{"compound": "monoclinic InTaO2", "space_group": "P21/c, No. 14", "method": "r2SCAN", "mass per unit volume [g/cm3]": 8.75, "decomposition energy (negative if stable) [meV atom⁻¹]": 74, "cohesion energy [eV atom⁻¹]": 6.10, "density of states at the Fermi level [per eV per atom]": 0.27}
{"compound": "Ag6SnF12", "space_group": "R-3", "system": "(11-20) surface", "method": "r2SCAN", "surface energy [J/m^2]": 0.28}
{"compound": "orthorhombic Y3MnFe2C6", "space_group": "Amm2, No. 38", "system": "(311)-oriented surface", "method": "r2SCAN", "surface energy [J/m^2]": 1.60}
{"compound": "orthorhombic Rh2RuTe6", "space_group": "Pnma, No. 62", "method": "r2SCAN+rVV10", "mass per unit volume [g/cm3]": 8.43, "decomposition energy (negative if stable) [meV atom⁻¹]": 9, "cohesion energy [eV atom⁻¹]": 4.16, "density of states at the Fermi level [per eV per atom]": 0.27}
{"compound": "rhombohedral silver antimony sulfide", "space_group": "R-3m, No. 166", "method": "G0W0 from r2SCAN", "minimum direct G0W0 band gap (r2SCAN starting point) [eV]": 1.30, "smallest vertical gap minus band gap by single-shot GW on r2SCAN orbitals [eV]": 0.83, "lab value": "AgSbS2 (miargyrite, monoclinic, Cc): band gap = 1.72 eV (powder, diffuse reflectance spectroscopy)"}
{"compound": "MoF5", "space_group": "C2/m", "method": "r2SCAN+U+rVV10", "maximum local moment m_max [Bohr magnetons]": 0.49, "volume magnetization μ_0M [T]": 0.00, "E(lowest non-FM order) − E(FM) [meV per magnetic atom]": -16}
{"compound": "tetragonal MgRu2O6", "space_group": "P42/mnm, No. 136", "method": "r2SCAN", "maximum local moment m_max [Bohr magnetons]": 1.26, "volume magnetization μ_0M [T]": 0.00, "E(lowest non-FM order) − E(FM) [meV per magnetic atom]": -224}
{"compound": "rhombohedral Bi3SbTe6", "space_group": "R-3m, No. 166", "method": "r2SCAN+rVV10", "mass per unit volume [g/cm3]": 7.30, "decomposition energy (negative if stable) [meV atom⁻¹]": -1, "cohesion energy [eV atom⁻¹]": 2.78}
{"compound": "monoclinic iodine pentoxide", "space_group": "P21/c, No. 14", "method": "r2SCANh", "calculated band gap E_g [eV]": 4.00}
{"compound": "monoclinic Sn2IrO6", "space_group": "P21/c, No. 14", "method": "r2SCAN+rVV10", "volume [Å³ per atom]": 11.5}
{"compound": "orthorhombic sodium manganate", "space_group": "Cmcm, No. 63", "system": "double counting: following, bands: pbesol, kelvin: 600", "method": "PBEsol+DMFT at 600 K, paramagnetic", "DMFT band gap in the paramagnetic phase [eV]": 0.0, "largest dynamically screened local magnetic moment along a single axis in the paramagnetic phase (DMFT) [Bohr magnetons]": 0.99, "maximum instantaneous local moment along a single axis (DMFT) [Bohr magnetons]": 1.93}
{"compound": "triclinic Fe8BeB15", "space_group": "P1, No. 1", "system": "double counting: fixed, bands: pbesol, kelvin: 600", "method": "PBEsol+DMFT at 600 K with a fixed double counting, paramagnetic", "paramagnetic DMFT band gap [eV]": 0.0, "DMFT mass enhancement 1/Z": 1.29, "Sommerfeld constant per formula unit calculated within DMFT [mJ/(mol K²)]": 38.4, "largest dynamically screened local magnetic moment along a single axis in the paramagnetic phase (DMFT) [Bohr magnetons]": 0.18, "maximum instantaneous local moment along a single axis (DMFT) [Bohr magnetons]": 1.67}
{"compound": "orthorhombic AgLaMgSe3", "space_group": "Pnma, No. 62", "method": "PET-MAD, harmonic, on a structure that the potential relaxed and DFT didn't", "wavenumber of the lowest-lying q = 0 optical phonon computed with an ML potential (negative for an unstable mode) [cm^-1]": 21, "highest Γ-point phonon frequency without LO-TO splitting (machine-learning potential) [cm^-1]": 255, "lowest vibrational wavenumber among modes that double the unit cell (machine-learned force field, negative when imaginary) [cm^-1]": 15, "frequency of the most unstable phonon mode with a machine-learned interatomic potential (negative, or 0 if all modes are stable) [cm^-1]": 0, "MLIP maximum phonon frequency [cm^-1]": 257, "first moment of the normalised phonon DOS from a machine-learned potential [cm^-1]": 124}
{"compound": "Sc2Zr4O8Se2S", "space_group": "P3m1", "method": "HSE06", "calculated min. direct gap [eV]": 2.31, "calculated band-gap energy (incl. SOC) [eV]": 2.00}
{"compound": "FeB2", "space_group": "P63/mmc", "method": "r2SCAN", "enthalpy of formation [eV atom⁻¹]": -0.11}
{"compound": "Tc4Os3Al", "space_group": "P-6m2", "method": "r2SCAN", "mass per unit volume [g/cm3]": 14.57, "decomposition energy (negative if stable) [meV atom⁻¹]": 167, "cohesion energy [eV atom⁻¹]": 6.69, "density of states at the Fermi level [per eV per atom]": 0.66}
{"compound": "trigonal PdScTe3", "space_group": "P-31c, No. 163", "method": "r2SCAN+rVV10", "mass per unit volume [g/cm3]": 6.47, "decomposition energy (negative if stable) [meV atom⁻¹]": 140, "cohesion energy [eV atom⁻¹]": 3.99, "density of states at the Fermi level [per eV per atom]": 0.56}
{"compound": "orthorhombic cerium tantalum nitride", "space_group": "Pnma, No. 62", "system": "(101)-oriented surface", "method": "r2SCAN", "surface energy [J/m^2]": 1.54}
{"compound": "Mg2MoSe3", "space_group": "P1", "method": "r2SCAN+rVV10", "remark": "the magnetic order is undecided", "maximum local moment m_max [Bohr magnetons]": 1.57, "volume magnetization μ_0M [T]": 0.00}
{"compound": "monoclinic HfWO5", "space_group": "Cc, No. 9", "method": "r2SCAN+rVV10", "volume [Å³ per atom]": 12.0}
{"compound": "clinoenstatite (magnesium metasilicate)", "method": "r2SCAN+rVV10", "mass per unit volume [g/cm3]": 3.24, "decomposition energy (negative if stable) [meV atom⁻¹]": -13, "cohesion energy [eV atom⁻¹]": 6.15, "lab value": "density = 3.21 g/cm³ (clinoenstatite)"}
{"compound": "rhombohedral Al2MoSe4", "space_group": "R-3, No. 148", "method": "PET-MAD, harmonic, on a structure that the potential relaxed and DFT didn't", "wavenumber of the lowest-lying q = 0 optical phonon computed with an ML potential (negative for an unstable mode) [cm^-1]": 22, "highest Γ-point phonon frequency without LO-TO splitting (machine-learning potential) [cm^-1]": 402, "frequency of the most unstable phonon mode with a machine-learned interatomic potential (negative, or 0 if all modes are stable) [cm^-1]": 0, "MLIP maximum phonon frequency [cm^-1]": 402, "first moment of the normalised phonon DOS from a machine-learned potential [cm^-1]": 194, "MLIP ratio of the top to the bottom of the first phonon gap (1 if gapless)": 1.08}
{"compound": "tetragonal FeCoPd2As2", "space_group": "P-4m2, No. 115", "system": "double counting: fixed, bands: r2scan, kelvin: 600", "method": "r2SCAN+DMFT at 600 K with a fixed double counting", "magnetic-ion character at the poorer band edge in DMFT, set to 0 if gapless or if a wide band determines the gap [%]": 0.00}
{"compound": "monoclinic Mg5Fe3H20", "space_group": "Cm, No. 8", "method": "r2SCAN", "mass per unit volume [g/cm3]": 2.59, "decomposition energy (negative if stable) [meV atom⁻¹]": 48, "cohesion energy [eV atom⁻¹]": 2.68}